First-principles data

According to PBEsol, a (11$\bar{2}$0) surface slab of ScYN$_{2}$ (about 8 Å thick, with Al for the outermost Sc) has a calculated smallest direct gap of 1.495 eV. At the HSE06 level, the (11-20) surface of MgSnN2 (R3m) (6.8 Å film) shows a calculated band gap of 1.38 eV. When bulk MgSnN2 (alloy, Fm-3m) is measured, the band gap is 2.3 eV. At the PBEsol level, the (1 1 0) face of PtNi$_{4}$Al$_{5}$ (P4/mmm) (4.1 Å film) shows a calculated band gap of 0.00 eV. According to PBEsol, the (11$\bar{2}$0) face of CdNiSe$_{2}$ (R3m) (4.1 Å film) has a density of states within about 0.2 eV of the Fermi level of 0.750 states/eV per atom, a spin polarisation near the Fermi level of 19.69 % and a largest spin moment on one atom of 0.423 μB. According to PBE+D3(BJ), a neutral Te interstitial in Ga4TeSeS2 (P3m1) (32-atom cell) has a calculated widest gap near the Fermi level of 0.254 eV and a calculated gap between filled and empty levels of 0.254 eV. According to r2SCAN+D3(BJ), boron on the carbon site (next to 3 Si and 1 Sn) in GeSi$_{2}$C$_{2}$Sn (P3m1) (1 in 8) has a density of states within about 0.4 eV of the Fermi level of 0.072 states/eV per atom. At the PBE level, the (001) surface of Ru2Ni2Cu (C2/m) (10.8 Å film) (remark: doubtful: it includes the strain energy of another functional's geometry) shows a surface energy of 3.05 J/m2. At the r2SCAN level, germanium on the indium site in Sc$_{2}$InN$_{3}$ (P$\bar{3}$m1) (under +3% of biaxial strain in the (0001) plane ({111} on the underlying cubic axes), 1 in 4) (remark: doubtful: the cell isn't fully relaxed) shows a substitution energy of 1.95 eV. At the PBEsol level, the (0 0 1) face of Mg$_{4}$Sb$_{2}$O (I4/mmm) (14.4 Å film) shows a surface energy of 0.52 J/m2. At the PBE level, ZrHf2TiO8 (C222) shows an energy of mixing from ZrTi3O8 and ZrHf3O8 in the C222 structure of 10.56 meV/atom. At the WC level, the (1 0 0) face of indium bismuthide (P4/nmm) (12.2 Å film) (remark: doubtful) shows a density of states within about 0.2 eV of the Fermi level of 0.484 states/eV per atom. At the PBEsol level, TaPbS$_{2}$ (P6$_{3}$/mmc) (remark: doubtful) shows a density of states within about 0.4 eV of the Fermi level of 0.340 states/eV per atom. At the LDA level, the (100) surface of TaNO (C2/m) (6.2 Å film) (remark: doubtful: it includes the strain energy of another functional's geometry) shows a surface energy of 0.97 J/m2. At the vdW-DF level, a neutral oxygen monovacancy in rhombohedral indium oxide (30-atom cell, O-rich) (remark: doubtful: it includes the strain energy of another functional's geometry) shows a defect formation energy of 3.58 eV. At the PBE level, Sc$_{3}$InN$_{4}$ (R$\bar{3}$m) shows an energy of formation of -1.33 eV/atom. According to r2SCAN, molybdenum on the tantalum site in Ta$_{4}$BC (P4/mcc) (1 in 16) (remark: doubtful: the cells may differ in a second way, such as a distortion that only some of them made, so their differences needn't come from the stated change) has a lattice constant a of 5.645 Å, a lattice constant c of 4.953 Å, a mean distance from the doped site to its 4 nearest neighbours of 2.399 Å and a change in volume per atom of -0.659 %. According to PBEsol, the (11$\bar{2}$0) face of In$_{2}$PSb (P3m1) (4.4 Å film) has an electron affinity of 3.69 eV. According to PBE, a sheet of WMoS4 has an electron affinity of 3.98 eV. According to HSE06@PBE, InAlN$_{2}$ (Pm) has a calculated band gap of 1.89 eV. When Al0.5In0.5N (alloy, wurtzite, P63mc) is measured, the optical gap is 2.56 eV (film, sputtered on sapphire, degenerate n-type 10^20-10^21 cm-3, Burstein-Moss shifted). At the PBE level, the (11$\bar{2}$0) face of lead sulfide (P6$_{3}$mc) (8.2 Å film) shows an electron affinity of 3.48 eV. Experiment gives PbS (Fm-3m) an electron affinity of 4.6 eV (300 K). According to HSE06, Li$_{2}$Al$_{2}$SeS$_{3}$ (Pm) has a calculated band gap of 2.60 eV. At the LAK level, the (11$\bar{2}$0) face of wurtzite cadmium sulfide (4.1 Å film) (remark: doubtful: it includes the strain energy of another functional's geometry) shows a surface energy of 0.43 J/m2. At the PBE+D3(BJ) level, TiPd2Te4Se2 (P3m1) shows a density of states within about 0.2 eV of the Fermi level of 0.523 states/eV per atom. According to PBEsol, a sheet of MgCl2 has an ionization energy of 8.21 eV.